{"formula": "Ti3Ni3Al2", "sg": "Pm", "case": "+2% uniaxial strain along [001]", "xc": "r2SCAN", "density of states within about 0.2 eV of the Fermi energy [states/eV per atom]": 0.816}
{"formula": "Ba2ZnN2", "sg": "I4/mmm", "xc": "LDA", "remark": "doubtful", "harmonic average of the effective mass of holes over crystal directions [m₀]": 0.603}
{"formula": "Li2BaTa2O7", "sg": "I4/mmm", "case": "+1.5% uniaxial strain along [110]", "xc": "PBEsol", "remark": "doubtful", "harmonic average of the effective mass of holes over crystal directions [m₀]": 1.395}
{"formula": "ScAlO3 (scandium aluminate)", "sg": "Cc", "xc": "MACE-MPA-0 (machine-learned potential)", "formation energy per atom [eV/atom]": -3.35}
{"formula": "MgZnO2", "sg": "I-42d", "case": "+1% biaxial strain in the (100) plane", "xc": "PBEsol", "calculated E_g^dir [eV]": 1.931, "lab value": "MgZnO2 (alloy, P63mc): band gap = 4.5 eV (film)"}
{"formula": "Mn4IrCo6Si6", "sg": "Im-3m", "xc": "PBE", "highest spin moment of any atom [μ_B]": 3.130}
{"formula": "Ge2SbScS5", "sg": "P3m1", "xc": "rev-vdW-DF2", "formation energy per atom [eV/atom]": -0.81}
{"formula": "LaAuO2", "sg": "R-3m", "xc": "PET-OMAD-S (machine-learned potential)", "softest optical mode frequency at q = 0 (negative if unstable) [1/cm]": 96.42}
{"formula": "ScLaBiFeO6", "sg": "R3", "case": "-1.5% uniaxial strain along [0001]", "xc": "PBEsol", "remark": "not the ground state", "atomic volume [Å^3/atom]": 12.6}
{"formula": "As4SeS", "sg": "Pc", "xc": "PBEsol", "density ρ [g/cm3]": 5.404, "avg. NN distance r_NN [Å]": 2.395, "a-axis lattice constant [Å]": 6.280, "lattice parameter b [Å]": 10.54, "c-axis lattice parameter [Å]": 3.866, "cell angle beta (conventional cell) [°]": 99.35}
{"formula": "HgZnS2", "sg": "P3m1", "case": "at 2 GPa", "xc": "PBEsol", "calculated energy band gap [eV]": 0.29}
{"formula": "InGaAsSb", "sg": "R3m", "case": "+2% biaxial strain in the (10-10) plane", "xc": "PBE", "remark": "doubtful: it includes the strain energy of another functional's geometry", "energy relative to the unstrained structure [meV/atom]": -4.412}